We ran DFT (r2SCAN) on SrNi2P2 [I4/mmm] and found that its Fermi velocity (RMS average) is 5.11 10⁵ m/s, its a-axis plasma frequency is 5.58 eV, its Drude plasma frequency for E ∥ b is 5.58 eV, its ω_p,c is 3.05 eV and its ratio of the second-smallest to the smallest plasma frequency is 1.8. We ran DFT (r2SCAN) on wurtzite AlSb [P63mc] and found that its modulus of rigidity (G) is 32 GPa and its Young's modulus (Y) is 80 GPa. When AlSb (F-43m) is measured, the shear modulus is 31.9 GPa. When AlSb (zincblende, F-43m) is measured, the Young's modulus is 79.4 GPa (isotropic polycrystal average). We ran r2SCAN+U on V3(BO3)2 [Pnnm] (temperature: 300) and found that its four-phonon contribution to the total scattering rate of heat-carrying phonons at 300 K (BTE, r2SCAN+U) is 4.1 % and its r2SCAN+U BTE phonon MFP at 50% thermal conductivity accumulation at 300 K is 67.9 nm. We ran DFT (r2SCAN) on AgSi2P3 (1 1 0) [Cmc21] and found that its valence band maximum below the vacuum level is 5.59 eV.